{"formula": "Li2NiNpO6", "sg": "P1", "xc": "r²SCAN+U", "atomic volume [A^3/atom]": 10}
{"formula": "RbCuC₂O₆", "sg": "R3̄, #148", "xc": "r2SCAN", "atomic volume [A^3/atom]": 13}
{"formula": "GaTa₄C₂", "sg": "Cmcm, #63", "xc": "r2SCAN", "atomic volume [A^3/atom]": 14}
{"formula": "Ag₇SiF₁₂", "sg": "R3̄, #148", "xc": "r2SCAN", "atomic volume [A^3/atom]": 14}
{"formula": "In₂Ti₆N", "sg": "P3̄m1, #164", "xc": "r2SCAN", "atomic volume [A^3/atom]": 16}
{"formula": "Sn₂Ru₂Y₂C", "sg": "C2/m, #12", "xc": "r2SCAN", "atomic volume [A^3/atom]": 20}
{"formula": "GaY₃Si", "sg": "Cmmm, #65", "xc": "r2SCAN", "atomic volume [A^3/atom]": 25}
{"formula": "IrLi₂Na₃O₆", "sg": "C2/m, #12", "xc": "r2SCAN", "atomic volume [A^3/atom]": 10}
{"formula": "Rh₆MnNb", "sg": "P4/mmm, #123", "xc": "r2SCAN", "atomic volume [A^3/atom]": 14}
{"formula": "Li3SmTb2S6", "sg": "C2/m", "xc": "r2SCAN", "atomic volume [A^3/atom]": 21}
{"formula": "Lu2Te5O13", "sg": "P-1", "xc": "r²SCAN+rVV10", "atomic volume [A^3/atom]": 15, "expt.": "volume 14.93 Å³/atom (diffraction)"}
{"formula": "Ca6Al7O16F", "sg": "I-42d", "xc": "r2SCAN", "atomic volume [A^3/atom]": 14}
{"formula": "Li₂Rb₃F₆", "sg": "Fmmm, #69", "xc": "r2SCAN", "atomic volume [A^3/atom]": 16}
{"formula": "BiPt₉Y₂", "sg": "P4/mmm, #123", "xc": "r2SCAN", "atomic volume [A^3/atom]": 17}
{"formula": "RhY₄Sb", "sg": "C2/c, #15", "xc": "r2SCAN", "atomic volume [A^3/atom]": 28}
{"formula": "In₂Ni₉Ta", "sg": "P4/mmm, #123", "xc": "r2SCAN", "atomic volume [A^3/atom]": 12}